Simulation summary

formula & symmetry & case & method & remark & result & observed \\
\hline
Fe$_3$CoMn$_2$ & C2/m, #12 & - & SevenNet-0 (machine-learned potential) & - & frequency of the lowest Γ-point optical mode (negative values denote imaginary frequencies) 92.27 cm⁻¹ & - \\
In$_2$Al$_6$Sb$_5$As$_3$ & P3m1, #156 & ε$_{biax}$ = -1.5% in the (0001) plane, all other strains zero & hybrid DFT (HSE06) & - & theoretical VBM–CBM gap 0.4 eV & - \\
TiPtGe & P$\bar{4}$3m, #215 & - & WC & doubtful: it includes the strain energy of another functional's geometry & energy relative to the ordered F$\bar{4}$3m structure 308.3 meV/atom & - \\
Rb$_3$CrS$_4$ & I$\bar{4}$3m, #217 & at the lattice parameters of Rb$_3$CrSe$_4$ & N12 & - & total magnetic moment per atom 0.1 μB/atom & - \\
C$_2$H$_2$N$_6$O$_4$ & P2$_1$/c, #14 & under 2 GPa pressure & DFT (LDA) & doubtful & effective mass of electrons 5.67 m0 & - \\
RhSn$_2$ & I4/mcm, #140 & biaxial ε$_∥$ = +1%, (110) plane & MACE-MPA-0 (machine-learned potential) & - & elastic strain energy 2.535 meV/atom; half-trace of the in-plane stress tensor (compression negative) 1.970 GPa & - \\
TaTi$_3$SiC$_2$ & Cmcm, #63 & - & WC & - & electronic density of states near the Fermi level (within about 0.4 eV) 0.417 states/eV per atom & - \\
PtTaNbTe$_6$ & Cm, #8 & biaxial ε$_∥$ = +1.5%, (001) plane & r2SCAN+rVV10 & - & electronic density of states near the Fermi level (within about 0.2 eV) 0.248 states/eV per atom; elastic strain energy 2.653 meV/atom; half-trace of the in-plane stress tensor (compression negative) 1.020 GPa & - \\
Ta$_3$FeCo$_7$Sn & R3m, #160 & under 6 GPa pressure & DFT (PBEsol) & - & unit cell dimension a 4.708 Å; unit cell dimension c 22.77 Å; density 12.88 g/cm3; mean nearest-neighbour distance 2.445 Å; shortest Sn–X distance (X in the first shell) 2.743 Å; maximum distance from Sn to its first-shell neighbors 2.892 Å & - \\
SbSiSe & P4/nmm, #129 & - & hybrid DFT (HSE06) & - & electronic density of states near the Fermi level (within about 0.2 eV) 0.490 states/eV per atom & - \\
TaMnNi5Rh & Pmmm & +1.6% uniaxial strain along [010] & DFT (r2SCAN) & - & volume 12 Å³/atom & - \\
TiFe$_2$Al & P4/mmm, #123 & biaxial ε$_∥$ = -0.75%, (100) plane & EAM (force field) & - & elastic strain energy 0.440 meV/atom; half-trace of the in-plane stress tensor (compression negative) -0.621 GPa & - \\
Nb12WO33 & C2 & - & DFT (PBEsol) & - & volume 14 Å³/atom & - \\
Ti2GaC & R3m & - & r2SCAN+SOC & - & volume 14 Å³/atom & - \\
sodium bismuth sulfide (NaBiS$_2$) & R3m, #160 & ordered, space group R3m, 55% unlike pairs & DFT (PBEsol) & - & volume 24 Å³/atom & - \\
MgHg$_4$Zn$_2$S$_7$ & Imm2, #44 & - & DFT (r2SCAN) & - & harmonic mean of the directional hole effective masses 0.277 m0 & - \\
TaCo2 & Fd-3m & -0.75% biaxial strain in the (001) plane & HISS & - & electronic density of states near the Fermi level (within about 0.2 eV) 0.508 states/eV per atom; electron spin polarization in an energy window around E$_F$ 12.40 %; largest atomic spin magnetic moment 1.893 μB & - \\
Rh3ReAs4 & Pm & -1% biaxial strain in the (001) plane & HSEsol & - & volume 15 Å³/atom & - \\
Hf$_3$Zr$_3$PtNi & R3, #146 & - & r2SCAN+rVV10 & - & electronic density of states near the Fermi level (within about 0.2 eV) 1.094 states/eV per atom & - \\
RbCaCl3 & P4/mbm & on the lattice of RbSrCl3 & DFT (r2SCAN) & - & effective mass of electrons 0.44 m0 & - \\
Nb$_2$Se & P4/nmm, #129 & - & rVV10 & - & E$_{form}$ -0.5 eV/atom & - \\
Ni$_6$CuAgIn$_4$ & I4/mmm, #139 & - & DFT (PBEsol) & - & E$_{form}$ 0.0 eV/atom & - \\
C$_6$H$_8$Al$_2$O$_4$ & P$\bar{1}$, #2 & under uniaxial strain of +1% in the [001] direction & evGW@r2SCAN & - & theoretical E$_g$ (direct) 6.277 eV & - \\
C$_6$H$_{11}$NO$_5$ & P1, #1 & - & PET-OMat-S+D3(BJ) (machine-learned potential) & - & volume 8 Å³/atom & volume 8.15 Å³/atom (150 K, diffraction) \\